Simulation summary

TaCo₂ (Cmmm) / DFT (PBEsol) / volume: 12.3 Å³/atom [measured: TaCo2 (Fd-3m): volume 12.59 Å³/atom (diffraction)]
V₃Nb₂Al (P4/mmm) / AM05 / volume: 14.9 Å³/atom